DFT results

formula, space group, case, method, remark, result, expt.
Rb2AgAuTe2, P-6m2, -, PET-MAD-S 1.6+D3(BJ) (machine-learned potential), -, bulk modulus B 30 GPa, -
Ru4PtNi, Cmmm, -, PBEsol, -, Debye characteristic temperature from elastic data 491.6 K, -
ScInZr2B4, Cmmm, -, PBEsol, -, electronic density of states near the Fermi level (within about 0.2 eV) 0.664 states/eV per atom, -
Sb2OSe2, C2/m, -, r²SCAN+D3(BJ), doubtful; without LO-TO splitting, top zone-centre optical mode 594 cm^-1, -
ScVO4 (scandium vanadate), I41/amd, in the unit cell of DyVO4, HSE03, -, calculated electronic band gap 3.79 eV, "unstrained ScVO4 (I41/amd): optical gap = 3.49 eV (77 K, lowest band of the luminescence excitation spectrum)"
BaAu3Ga, I4mm, -, PBEsol, -, ρλ perpendicular to the c-axis 14.74 10⁻¹⁶ Ω m²; ρ0λ along c 22.19 10⁻¹⁶ Ω m²; Poisson's ratio νH in the Hill approximation 0.442; aggregate compressional wave velocity VP 2.789 km s⁻¹; aggregate shear-wave velocity VS 0.899 km s⁻¹; Debye characteristic temperature from elastic data 107.6 K, -
Ge2STe, Cm, (001)-plane biaxial strain: -1%, r²SCAN0, -, calculated electronic band gap 1.28 eV, -
Sn3GeSe4, Pm, -, rev-vdW-DF2, -, "calculated direct gap Eg,dir 0.999 eV", -